Simulation summary

Experimentally, W (Im-3m) has a volume of 15.85 Å³/atom (298 K, diffraction). W (space group P6/mmm, No. 191) was studied in r2SCAN-L, where its volume per atom equals 16.5 A^3/atom.
InAl2Te3 (space group C2/m, No. 12) was studied in HSE06+D3(BJ), where its volume per atom equals 30.6 A^3/atom.
Ba5Mg (space group P4/mmm, No. 123) was studied in DFT-PBEsol, where its volume per atom equals 52.1 A^3/atom.
Experiment gives ZrS (P4/nmm) a volume of 19.88 Å³/atom (diffraction). WC-type ZrS was studied in DFT-HSE06, where its volume per atom equals 17.6 A^3/atom.
Ta4Nb4MnFe (space group Cmmm, No. 65) was studied in DFT-PBEsol (remark: doubtful: it relaxed to a cell whose proportions differ from the given one's by over 8%), where its volume per atom equals 16.0 A^3/atom.
GdOs2Si2 (space group I4/mmm, No. 139) was studied in DFT-PBEsol, where its volume per atom equals 16.5 A^3/atom.
When BaTiO3 (R3m) is measured, the volume is 12.85 Å³/atom (diffraction). Within DFT-r2SCAN, rhombohedral BaTiO3 is found to have a volume per atom of 13.0 A^3/atom.
Zr2ZnAl3 (space group R-3m, No. 166) was studied in PET-OMat-S (machine-learned potential), where its volume per atom equals 17.5 A^3/atom.
Within DFT-r2SCAN, TiSiC2 (space group R3m, No. 160) (biaxial ε∥ = +1%, (0001) plane) is found to have a volume per atom of 11.9 A^3/atom.
Ta3Ga (space group P4/mmm, No. 123) was studied in DFT-PBEsol, where its volume per atom equals 16.8 A^3/atom.
YSc2InN (space group P4/mmm, No. 123) (ε_[110] = -0.75%, uniaxial) was studied in PET-OMAD-S (machine-learned potential), where its volume per atom equals 18.6 A^3/atom.
Within DFT-PBEsol, W2GaSi3 (space group P4mm) is found to have a volume per atom of 13.8 A^3/atom.